Computed values

Within hybrid DFT (HSE06), hexagonal Na2O2 (P63/mmc, No. 194) is found to have a computed bandgap energy of 3.90 eV.
Within r²SCAN+rVV10, triclinic RbB2F7 (P1, No. 1) is found to have a net spin moment of 0.00 μB per atom.
Within r²SCAN, averaged at 300 K, KNb5O13 (Pbcm) is found to have a ⟨mh*⟩ of 3.10 m₀.
Within r²SCAN+rVV10, tetragonal BiSrO2Cl (P4/mmm, No. 123) is found to have a crystal density of 6.18 g/cc, an energy above the convex hull of competing phases of 100 meV per atom and an atomization energy per atom of 4.50 eV per atom.
hexagonal Rh6LiSiP3 (P-6m2, No. 187) was studied in linear response in r²SCAN, where its λep (r2SCAN) equals 0.48.
orthorhombic CrCuF4 (Cmmm, No. 65) was studied in r²SCAN+U, where its computed bandgap energy equals 0.06 eV.
Within derived from a calculation of effective masses (r²SCAN on HSE06+D3's structure, without spin-orbit coupling), orthorhombic Mg2LaI7 (Cmcm, No. 63) is found to have a smallest electron effective mass parallel to the layers from r²SCAN of 0.66 m₀ and a ratio of maximum to minimum in-plane electron effective mass in r2SCAN of 75.9.
Within DFT (r2SCAN), monoclinic ZrCu2Na2S4 (C2/m, No. 12) is found to have a crystal density of 3.91 g/cc and an atomization energy per atom of 4.27 eV per atom.
monoclinic CuNaS4 (P2/m, No. 10) was studied in r²SCAN, for the best-conducting or the mean polarisation, where its lowest plasmon energy ħω_p (highest-conductivity or averaged polarization) equals 2.42 eV.
monoclinic Ni2TiScSi2 (P21/m, No. 11) was studied in DFT (r2SCAN), where its solar absorptance of a flat surface equals 46 %, its Q_LSP (−ε′/ε″) at 633 nm equals 0.00, its 633 nm reflectivity equals 53 %, its luminous transmittance in daylight (10 nm film) equals 24 %, its difference in %R between polarizations (λ = 633 nm) equals 12 points and its mean interband contribution to Im ε between 800 and 2500 nm equals 32.4.
orthorhombic SrSi6N8 (Imm2, No. 44) was studied in DFT (r2SCAN), where its CBM effective mass equals 1.41 m₀.
Within the Bethe-Salpeter equation (on r²SCAN's bands), monoclinic BiRbO2 (C2/c, No. 15) is found to have a first bright exciton's total oscillator strength of 0.14 per nm³, an energy of the lowest singlet exciton relative to the lowest triplet of 249.6 meV, a S1 exciton binding energy (BSE) of 0.757 eV and an energy separation from S1 to the first bright excitonic state of 468 meV.
Within hybrid DFT (HSE06), tetragonal CuAgI2 (P-4m2, No. 115) is found to have a formation energy per atom of -0.40 eV per atom.
Ti2Ta2S5 (R3m) was studied in r²SCAN+D4, where its formation energy per atom equals -1.42 eV per atom.
Within DFT-PBEsol, cubic ReZr2Mg (Fm-3m, No. 225) is found to have an Allen–Dynes logarithmic average frequency of 14.3 meV, a defect-free London length λL of 53 nm, a ξ0 (clean limit) of 4018 nm and a λ⟨ω²⟩ of 113 meV².
Within DFT (r2SCAN), rhombohedral Zr4Ca3BaO12 (R3, No. 146) is found to have a crystal density of 5.02 g/cc, an energy above the convex hull of competing phases of 13 meV per atom and an atomization energy per atom of 6.84 eV per atom.
tetragonal CuNa5O2Te (P4/mmm, No. 123) was studied in DFT (r2SCAN) (remark: without LO-TO splitting), where its highest-frequency Γ mode without LO–TO splitting equals 649 cm^-1.
Within DFT (r2SCAN), rhombohedral AlPd3Ca2 (R-3m, No. 166) is found to have a net spin moment of 0.00 μB per atom.
Within hybrid DFT (HSE06), defect chalcopyrite Al2CdS4 (I-4, No. 82) is found to have a computed minimum direct band gap of 4.00 eV. When it is measured, the band gap is 4.2 eV (tetragonal, approximate).
Within DFT (r2SCAN), hexagonal PdK6Te2 (P-62m, No. 189) is found to have a crystal density of 2.84 g/cc, an energy above the convex hull of competing phases of 55 meV per atom and an atomization energy per atom of 2.30 eV per atom.
Within DFT (r2SCAN), K2SnO3 (Cmc21) is found to have a largest squared coupling factor of the longitudinal thickness mode of 3.6 %, a maximum longitudinal piezoelectric coefficient d33 of 14.0 pC/N, a piezoelectric coefficient e33 along the direction of its maximum of 0.46 C m⁻², a highest e31,f of a substrate-clamped film of 0.69 C m⁻², a largest g33 over all crystal orientations of 176.4 mV m/N and a max. harvester FoM e31,f²/ε of 5.4 GPa.
tetragonal TlTb (P4/mmm, No. 123) was studied in DFT (r2SCAN), where its mean atomic volume equals 26.8 Å^3/atom. In the lab, TlTb (Pm-3m) shows a volume of 26.58 Å³/atom (diffraction).
Within DFT (r2SCAN), orthorhombic Cs2Te2O5 (Amm2, No. 38) is found to have a formation energy per atom of -1.43 eV per atom.
tetragonal BiOAt (P4/nmm, No. 129) was studied in r²SCAN+rVV10, where its CBM effective mass equals 0.22 m₀.